DFT results

DFT-HSE06 gives orthorhombic Zn2TiON2 (Cmc21, orthorhombic) an aa component of the lattice thermal conductivity tensor at 300 K (phonon Boltzmann equation, DFT-HSE06) of 3.90 W/mK, a lattice thermal conductivity along the b axis at 300 K from the Boltzmann transport equation with HSE06 of 4.17 W/mK, a κL along c at 300 K (HSE06, phonon BTE) of 7.00 W/mK, a cutoff MFP giving half of the total lattice thermal conductivity at 300 K by the BTE with the HSE06 hybrid functional of 27.4 nm, an average isotopically pure lattice thermal conductivity at 300 K (BTE, HSE06) of 5.10 W/mK and a fractional four-phonon scattering rate Γ4/Γ_tot of heat-carrying phonons at 300 K from the HSE06 Boltzmann transport equation (BTE) of 19.9 %. DFT-HSE06 predicts that rhombohedral LaAgO2 (R-3m, rhombohedral) has an aa component of the lattice thermal conductivity tensor at 300 K (phonon Boltzmann equation, DFT-HSE06) of 11.92 W/mK, a lattice thermal conductivity along the b axis at 300 K from the Boltzmann transport equation with HSE06 of 11.92 W/mK, a κL along c at 300 K (HSE06, phonon BTE) of 18.24 W/mK, a cutoff MFP giving half of the total lattice thermal conductivity at 300 K by the BTE with the HSE06 hybrid functional of 120.2 nm, an average isotopically pure lattice thermal conductivity at 300 K (BTE, HSE06) of 14.18 W/mK and a fractional four-phonon scattering rate Γ4/Γ_tot of heat-carrying phonons at 300 K from the HSE06 Boltzmann transport equation (BTE) of 10.5 %. DFT-HSE06 predicts that SrMg2O3 (Immm) has an aa component of the lattice thermal conductivity tensor at 300 K (phonon Boltzmann equation, DFT-HSE06) of 9.56 W/mK, a lattice thermal conductivity along the b axis at 300 K from the Boltzmann transport equation with HSE06 of 12.64 W/mK, a κL along c at 300 K (HSE06, phonon BTE) of 8.67 W/mK, a cutoff MFP giving half of the total lattice thermal conductivity at 300 K by the BTE with the HSE06 hybrid functional of 9.8 nm, an average isotopically pure lattice thermal conductivity at 300 K (BTE, HSE06) of 10.51 W/mK and a fractional four-phonon scattering rate Γ4/Γ_tot of heat-carrying phonons at 300 K from the HSE06 Boltzmann transport equation (BTE) of 10.2 %. DFT-HSE06 predicts that monoclinic PbTi2O6 (C2/m, monoclinic) has an aa component of the lattice thermal conductivity tensor at 300 K (phonon Boltzmann equation, DFT-HSE06) of 4.68 W/mK, a lattice thermal conductivity along the b axis at 300 K from the Boltzmann transport equation with HSE06 of 6.79 W/mK, a κL along c at 300 K (HSE06, phonon BTE) of 4.89 W/mK, a cutoff MFP giving half of the total lattice thermal conductivity at 300 K by the BTE with the HSE06 hybrid functional of 17.4 nm, an average isotopically pure lattice thermal conductivity at 300 K (BTE, HSE06) of 5.42 W/mK and a fractional four-phonon scattering rate Γ4/Γ_tot of heat-carrying phonons at 300 K from the HSE06 Boltzmann transport equation (BTE) of 6.7 %. DFT-HSE06 predicts that rhombohedral La3YO6 (R-3, rhombohedral) has an aa component of the lattice thermal conductivity tensor at 300 K (phonon Boltzmann equation, DFT-HSE06) of 7.37 W/mK, a lattice thermal conductivity along the b axis at 300 K from the Boltzmann transport equation with HSE06 of 7.37 W/mK, a κL along c at 300 K (HSE06, phonon BTE) of 6.45 W/mK, a cutoff MFP giving half of the total lattice thermal conductivity at 300 K by the BTE with the HSE06 hybrid functional of 90.2 nm, an average isotopically pure lattice thermal conductivity at 300 K (BTE, HSE06) of 7.07 W/mK and a fractional four-phonon scattering rate Γ4/Γ_tot of heat-carrying phonons at 300 K from the HSE06 Boltzmann transport equation (BTE) of 2.9 %. DFT-HSE06 predicts that CrTiSbO6 (P42nm) (remark: without scattering by spins) has an aa component of the lattice thermal conductivity tensor at 300 K (phonon Boltzmann equation, DFT-HSE06) of 19.64 W/mK, a lattice thermal conductivity along the b axis at 300 K from the Boltzmann transport equation with HSE06 of 19.64 W/mK, a κL along c at 300 K (HSE06, phonon BTE) of 21.86 W/mK, an average isotopically pure lattice thermal conductivity at 300 K (BTE, HSE06) of 20.59 W/mK and a lattice thermal conductivity (LTC) along the highest-LTC direction, HSE06-BTE, 300 K of 21.86 W/mK. DFT-HSE06 predicts that tetragonal ordered In0.5Al0.5P (P-4m2, tetragonal) has an aa component of the lattice thermal conductivity tensor at 300 K (phonon Boltzmann equation, DFT-HSE06) of 44.06 W/mK, a lattice thermal conductivity along the b axis at 300 K from the Boltzmann transport equation with HSE06 of 44.06 W/mK, a κL along c at 300 K (HSE06, phonon BTE) of 30.36 W/mK, a cutoff MFP giving half of the total lattice thermal conductivity at 300 K by the BTE with the HSE06 hybrid functional of 346.5 nm, an average isotopically pure lattice thermal conductivity at 300 K (BTE, HSE06) of 39.60 W/mK and a fractional four-phonon scattering rate Γ4/Γ_tot of heat-carrying phonons at 300 K from the HSE06 Boltzmann transport equation (BTE) of 7.5 %. Experimentally, AgIn5Te8 (P-42m) has a thermal conductivity of 1.08 W/(m K) (polycrystal, 295 K, laser flash). DFT-HSE06 gives tetragonal AgIn5Te8 (P-42m, tetragonal) an aa component of the lattice thermal conductivity tensor at 300 K (phonon Boltzmann equation, DFT-HSE06) of 2.47 W/mK, a lattice thermal conductivity along the b axis at 300 K from the Boltzmann transport equation with HSE06 of 2.47 W/mK, a κL along c at 300 K (HSE06, phonon BTE) of 1.28 W/mK, a cutoff MFP giving half of the total lattice thermal conductivity at 300 K by the BTE with the HSE06 hybrid functional of 57.2 nm, an average isotopically pure lattice thermal conductivity at 300 K (BTE, HSE06) of 2.09 W/mK and a fractional four-phonon scattering rate Γ4/Γ_tot of heat-carrying phonons at 300 K from the HSE06 Boltzmann transport equation (BTE) of 16.5 %. DFT-HSE06 gives orthorhombic Ca2InSbN4 (Pmn21, orthorhombic) an aa component of the lattice thermal conductivity tensor at 300 K (phonon Boltzmann equation, DFT-HSE06) of 23.41 W/mK, a lattice thermal conductivity along the b axis at 300 K from the Boltzmann transport equation with HSE06 of 12.55 W/mK, a κL along c at 300 K (HSE06, phonon BTE) of 19.53 W/mK, a cutoff MFP giving half of the total lattice thermal conductivity at 300 K by the BTE with the HSE06 hybrid functional of 93.1 nm, an average isotopically pure lattice thermal conductivity at 300 K (BTE, HSE06) of 18.72 W/mK and a four-phonon contribution to the total scattering rate of heat-carrying phonons at 300 K (HSE06) of 4.61 %. DFT-HSE06 gives monoclinic Cr2O(PO4) (C2/c, monoclinic) (remark: without scattering by spins) an aa component of the lattice thermal conductivity tensor at 300 K (phonon Boltzmann equation, DFT-HSE06) of 11.74 W/mK, a lattice thermal conductivity along the b axis at 300 K from the Boltzmann transport equation with HSE06 of 6.93 W/mK, a κL along c at 300 K (HSE06, phonon BTE) of 7.98 W/mK, an average isotopically pure lattice thermal conductivity at 300 K (BTE, HSE06) of 8.60 W/mK and a lattice thermal conductivity (LTC) along the highest-LTC direction, HSE06-BTE, 300 K of 11.76 W/mK. DFT-HSE06 predicts that La4O4S3 (Amm2) has an aa component of the lattice thermal conductivity tensor at 300 K (phonon Boltzmann equation, DFT-HSE06) of 5.87 W/mK, a lattice thermal conductivity along the b axis at 300 K from the Boltzmann transport equation with HSE06 of 7.31 W/mK, a κL along c at 300 K (HSE06, phonon BTE) of 3.38 W/mK, a cutoff MFP giving half of the total lattice thermal conductivity at 300 K by the BTE with the HSE06 hybrid functional of 34.9 nm, an average isotopically pure lattice thermal conductivity at 300 K (BTE, HSE06) of 5.53 W/mK and a fractional four-phonon scattering rate Γ4/Γ_tot of heat-carrying phonons at 300 K from the HSE06 Boltzmann transport equation (BTE) of 4.3 %. In the lab, Cu2O (Pn-3m) shows a thermal conductivity of 0.0558 W/(cm K) (299.6 K, 99.96% pure, large single crystal). DFT-HSE06 predicts that cuprite copper(I) oxide has an aa component of the lattice thermal conductivity tensor at 300 K (phonon Boltzmann equation, DFT-HSE06) of 8.02 W/mK, a lattice thermal conductivity along the b axis at 300 K from the Boltzmann transport equation with HSE06 of 8.02 W/mK, a κL along c at 300 K (HSE06, phonon BTE) of 8.02 W/mK, a cutoff MFP giving half of the total lattice thermal conductivity at 300 K by the BTE with the HSE06 hybrid functional of 13.0 nm, an average isotopically pure lattice thermal conductivity at 300 K (BTE, HSE06) of 8.16 W/mK and a fractional four-phonon scattering rate Γ4/Γ_tot of heat-carrying phonons at 300 K from the HSE06 Boltzmann transport equation (BTE) of 22.9 %. As measured, Cu2GeS3 (Cc) has a thermal conductivity of 1.2 W/(m K) (polycrystal, 298 K). DFT-HSE06 gives monoclinic copper germanium sulfide an aa component of the lattice thermal conductivity tensor at 300 K (phonon Boltzmann equation, DFT-HSE06) of 4.16 W/mK, a lattice thermal conductivity along the b axis at 300 K from the Boltzmann transport equation with HSE06 of 3.72 W/mK, a κL along c at 300 K (HSE06, phonon BTE) of 4.10 W/mK, a cutoff MFP giving half of the total lattice thermal conductivity at 300 K by the BTE with the HSE06 hybrid functional of 115.9 nm, an average isotopically pure lattice thermal conductivity at 300 K (BTE, HSE06) of 3.91 W/mK and a fractional four-phonon scattering rate Γ4/Γ_tot of heat-carrying phonons at 300 K from the HSE06 Boltzmann transport equation (BTE) of 12.4 %. DFT-HSE06 gives monoclinic AgZnGaTe3 (Cm, monoclinic) an aa component of the lattice thermal conductivity tensor at 300 K (phonon Boltzmann equation, DFT-HSE06) of 3.06 W/mK, a lattice thermal conductivity along the b axis at 300 K from the Boltzmann transport equation with HSE06 of 3.69 W/mK, a κL along c at 300 K (HSE06, phonon BTE) of 2.87 W/mK, a cutoff MFP giving half of the total lattice thermal conductivity at 300 K by the BTE with the HSE06 hybrid functional of 114.3 nm, an average isotopically pure lattice thermal conductivity at 300 K (BTE, HSE06) of 3.28 W/mK and a fractional four-phonon scattering rate Γ4/Γ_tot of heat-carrying phonons at 300 K from the HSE06 Boltzmann transport equation (BTE) of 20.1 %. DFT-HSE06 gives rhombohedral Al4C3 (R-3m) an aa component of the lattice thermal conductivity tensor at 300 K (phonon Boltzmann equation, DFT-HSE06) of 29.58 W/mK, a lattice thermal conductivity along the b axis at 300 K from the Boltzmann transport equation with HSE06 of 29.58 W/mK, a κL along c at 300 K (HSE06, phonon BTE) of 28.88 W/mK, a cutoff MFP giving half of the total lattice thermal conductivity at 300 K by the BTE with the HSE06 hybrid functional of 55.4 nm, an average isotopically pure lattice thermal conductivity at 300 K (BTE, HSE06) of 29.40 W/mK and a fractional four-phonon scattering rate Γ4/Γ_tot of heat-carrying phonons at 300 K from the HSE06 Boltzmann transport equation (BTE) of 3.9 %. DFT-HSE06 predicts that tetragonal AgCuCdSnSe4 (I-4, tetragonal) has an aa component of the lattice thermal conductivity tensor at 300 K (phonon Boltzmann equation, DFT-HSE06) of 2.05 W/mK, a lattice thermal conductivity along the b axis at 300 K from the Boltzmann transport equation with HSE06 of 2.05 W/mK, a κL along c at 300 K (HSE06, phonon BTE) of 2.12 W/mK, a cutoff MFP giving half of the total lattice thermal conductivity at 300 K by the BTE with the HSE06 hybrid functional of 117.2 nm, an average isotopically pure lattice thermal conductivity at 300 K (BTE, HSE06) of 2.09 W/mK and a fractional four-phonon scattering rate Γ4/Γ_tot of heat-carrying phonons at 300 K from the HSE06 Boltzmann transport equation (BTE) of 29.5 %.